Simulation summary

Compound, Symmetry, Case, Theory, Remark, Result, measured
LiLa2FeO6, R-3, -1.5% uniaxial strain along [0001], HISS, not the ground state, computed energy gap 2.93 eV, -
Heusler Co2MnGa, -, -0.8% uniaxial strain along [110], MGGAC, -, total magnetic moment per atom 1.10 μB per atom, "unstrained Co2MnGa (L21, Fm-3m): saturation moment per atom = 1.01 μB (spontaneous magnetisation at 4.2 or 5 K)"
NdGeSi, #63, -, HISS, -, total magnetic moment per atom 1.04 μB per atom, -
C30H16N9, P-1, at 1 GPa, DFT-LDA, -, total magnetic moment per atom 0.00 μB per atom, -
P4SiSe8, #216, -, HSE, -, computed direct band gap 1.567 eV, -
Pt2Pd3Si4, P3m1, at 10 GPa, r2SCAN+D3(BJ)-ATM+SOC, -, computed energy gap 0.00 eV, -
C22H15Br2O6P, #1, -, r2SCAN+D3(BJ), doubtful, directional harmonic mean hole mass ⟨1/m_h*⟩⁻¹ 3.576 m₀, -
Nb3MoAl2B2, #156, -, TPSS, -, mean density of states in a window of roughly ±0.2 eV centred on E_F 0.391 states/eV per atom, -
WPt2Se3Te3, #8, at 4 GPa, DFT-LDA, -, mean density of states in a window of roughly ±0.2 eV centred on E_F 0.608 states/eV per atom, -
ordered CaPb2Se1.5S1.5, #10, -, r²SCAN, without LO-TO splitting, highest phonon wavenumber at q = 0 (without LO–TO splitting) 238 1/cm, -
Ge2N2O, #36, "+1.5% uniaxial strain along [100], other dimensions held", BLYP, -, computed energy gap 2.85 eV, -
HgBi2, #164, -, r²SCAN, doubtful: it relaxed to a cell whose proportions differ from the given one's by over 8%, atomic volume 34.2 Å^3/atom, -
MgScAlTe4, #82, -, HSE, -, m_e* 0.50 m₀, -
Ga3B3As4Sb2, #156, -, r²SCAN, doubtful: two programs disagree under PBEsol, atomic volume 19.9 Å^3/atom, -
Y2Pt2O5, #84, -, LDA+U, -, directional harmonic mean hole mass ⟨1/m_h*⟩⁻¹ 3.925 m₀, -
niobium disulfide, #205, -, MACE-MPA-0 (machine-learned potential), doubtful: it includes the strain energy of another functional's geometry, formation energy -0.59 eV atom⁻¹, NbS2 (phase not stated): formation enthalpy = -356 kJ/mol (298.15 K)
ordered Ta0.5Nb0.5As, #44, -, vdW-DF2, without LO-TO splitting, highest phonon wavenumber at q = 0 (without LO–TO splitting) 234 1/cm, -
AlAsS2, #13, -, SCAN, -, computed energy gap 0.00 eV, -
Fe3NiSi4, #146, at 7.5 GPa, AM05, -, mean density of states in a window of roughly ±0.2 eV centred on E_F 0.562 states/eV per atom; spin polarization around the Fermi energy -54.50 %; largest on-site spin moment 0.634 μB, -
TiCo4Pt, #216, -1% biaxial strain in the (111) plane, EAM (force field), -, atomic volume 12.4 Å^3/atom, -
Mg2Zn3S2Se3, Imm2, -, vdW-DF2, -, directional harmonic mean hole mass ⟨1/m_h*⟩⁻¹ 0.476 m₀, -
K2AgMnBr6, #12, spins alternating (010) planes, r²SCAN, -, largest on-site spin moment 4.019 μB; energy relative to the FM-initialized state 86.37 meV per Mn atom, -
FeCoPt, P63/mmc, at 4.5 GPa, MACE-MPA-0 (machine-learned potential), -, atomic volume 12.8 Å^3/atom, -
UCr2, Fd-3m, -, r²SCAN, -, atomic volume 14.6 Å^3/atom, -
ordered CdSe0.5Te0.5, #160, on the lattice of Hg2SeTe, GGA-PBEsol, doubtful: the gap is so narrow that the bands may be crossed or inverted, computed energy gap 0.08 eV, -
C10H24Cu2N4O8, #2, at 2 GPa, LDA+U, not the ground state; doubtful, directional harmonic mean hole mass ⟨1/m_h*⟩⁻¹ 2.252 m₀, -
Co3Pd2Fe3, #156, -, AM05, -, mean density of states in a window of roughly ±0.2 eV centred on E_F 1.248 states/eV per atom; spin polarization around the Fermi energy -68.15 %; largest on-site spin moment 2.603 μB, -
CoAu4Cu5, P3m1, -, PET-OMat-S (machine-learned potential), -, G_VRH 24.50 GPa; Hill-averaged Young's modulus 69.34 GPa; C11 198.3 GPa; C12 138.8 GPa; C13 95.01 GPa; C33 180.7 GPa, -
Ba3GeO, #62, +1.2% shear strain between [001] and [100], HSE, -, computed energy gap 0.69 eV, "unstrained Ba3GeO (orthorhombic inverse perovskite, Pnma): band gap = 0.58 eV (ceramic, 300 K, diffuse reflectance)"
MgSnCl6, #148, -, GGA-PBEsol, -, atomic volume 23.3 Å^3/atom, -
ZrTi3Pt4In2Sb2, C2, -, PET-OMat-S (machine-learned potential), -, atomic volume 20.6 Å^3/atom, -
MgGeO3, Pbca, -1.5% biaxial strain in the (001) plane, PET-OMAD-S (machine-learned potential), without LO-TO splitting, highest phonon wavenumber at q = 0 (without LO–TO splitting) 898 1/cm, "unstrained MgGeO3 (Pbca): highest zone-centre phonon = 903 cm⁻¹ (powder, micro-Raman spectroscopy)"